{"compound": "Na2MgCl4 (100) surface", "space_group": "Pbam", "system": "13.7 Å thick film", "method": "PBEsol", "calculated minimum direct energy gap [eV]": 3.982}
{"compound": "YTeCl (11-20) surface", "space_group": "P6_3mc", "system": "8.5 Å thick film", "method": "HSE06@PBE", "calculated minimum direct energy gap [eV]": 2.937}
{"compound": "Si3H", "system": "ultrathin sheet, H → F in the outermost H layer", "method": "PBEsol", "calculated minimum direct energy gap [eV]": 1.269}
{"compound": "In2SbAs", "space_group": "P-4m2", "system": "(100) surface, 20.4 Å film", "method": "PBEsol0", "calculated minimum direct energy gap [eV]": 1.118, "lab value": "InAs0.50Sb0.50 (alloy, zinc blende, F-43m): band gap = 0.11 eV (film, 5 K, magneto-infrared transmission)"}
{"compound": "GeSiO4", "space_group": "P21/c", "method": "r²SCAN", "calculated minimum direct energy gap [eV]": 3.772}
{"compound": "Sc3InN4", "space_group": "R-3m", "method": "optB88-vdW", "calculated minimum direct energy gap [eV]": 1.694}
{"compound": "BiSb5Te9", "space_group": "Cm", "system": "ultrathin sheet, thickness 1 layer", "method": "PBE+D3(BJ)", "calculated minimum direct energy gap [eV]": 0.950}
{"compound": "BiSbSeTe2", "space_group": "R3m", "system": "ultrathin sheet, 3 monolayers", "method": "HSE06", "calculated minimum direct energy gap [eV]": 0.296}
{"compound": "SnGe3 (11-20) surface", "space_group": "R3m", "system": "H-capped slab of thickness 8.5 Å", "method": "RPBE", "calculated minimum direct energy gap [eV]": 0.758}
{"compound": "Si3N4", "system": "thin (0001)-oriented layer, around 7 angstroms thick, outermost nitrogen swapped out for antimony", "method": "HSE06@PBE", "calculated minimum direct energy gap [eV]": 2.344}
{"compound": "rock-salt MgS (001) surface", "system": "7.8 Å thick film", "method": "HSE06@PBE", "calculated minimum direct energy gap [eV]": 4.312}
{"compound": "AgP2", "space_group": "P2_1/c", "method": "HSE06+D3(BJ)", "calculated minimum direct energy gap [eV]": 1.359}
{"compound": "Ga2AlSbAs2 (100) surface", "space_group": "Imm2", "system": "8.3 Å thick film", "method": "RPBE", "calculated minimum direct energy gap [eV]": 0.931}
{"compound": "Sr4MgZnN4 (100) surface", "space_group": "Cmmm", "system": "5.4 Å thick film", "method": "LDA", "calculated minimum direct energy gap [eV]": 0.280}
{"compound": "SnGe2SeTe2", "space_group": "P3m1", "method": "PBEsol", "calculated minimum direct energy gap [eV]": 0.559}
{"compound": "InGaAlAs3 (100) surface", "space_group": "Imm2", "system": "8.2 Å thick film", "method": "HSE06@PBE", "calculated minimum direct energy gap [eV]": 1.779}